crystal, symmetry, system, lab value, method, remark, result
BeAu2, #139, -, -, DFT (PBE), -, D(E) averaged from about 0.2 eV below to about 0.2 eV above EF 0.248 states/eV per atom; Fermi-surface average of vF 11.00 10⁵ m/s
Ge3Si3N8, #174, (0001) plane strained biaxially by +3%, -, DFT (PBEsol), -, calculated band gap Eg 2.4 eV
In6P4SbAs, #8, -, -, GFN1-xTB (tight binding), -, mean atomic volume 28 Å^3/atom
LiCuIBr, R3m, -, -, DFT (PBE), doubtful, εs 7
tin disulfide (SnS2), -, two-dimensional (2D) nanosheet, -, LAK, -, average in-plane Young's modulus of the sheet 66.51 N/m
wurtzite InN, P63mc, "+1.5% uniaxial strain along [1-100], other dimensions held", "unstrained InN (P63mc): band gap 0.7 eV (300 K, direct)", hybrid DFT (HSE06), -, "calculated direct gap Eg,dir 0.426 eV"
Sn2SiGeO8, #47, "(001)-plane biaxial strain: +1%, cell clamped out of plane", -, PBE+D3(BJ), -, "calculated direct gap Eg,dir 0.905 eV"
Cd3SeTe2, #44, -, -, PET-MAD-S 1.6 (machine-learned potential), -, mean atomic volume 33 Å^3/atom
SnMoO4, Cmmm, +0.5% biaxial strain in the (001) plane, -, DFT (PBE), -, cell length a 6.771 angstrom; lattice parameter b 6.790 angstrom; c-axis lattice parameter 3.212 angstrom; crystal density 6.268 g/cm^3; mean nearest-neighbor separation 2.053 angstrom; shortest Sn–X distance (X in the first shell) 2.099 angstrom
SrInGe, #62, in the SrInSn lattice, -, DFT (PBEsol), -, calculated band gap Eg 0.0 eV
NiCu3, Pm-3m, on the lattice of PtCu3, -, EAM (force field), -, frequency of the lowest Γ-point optical mode (negative values denote imaginary frequencies) 169.1 cm⁻¹
ReCrO4, #12, -, "ordered moment 1.91 μB (for Cr, 2 K, neutron powder diffraction)", PBE+U, -, maximum atom-resolved spin moment 2.890 Bohr magnetons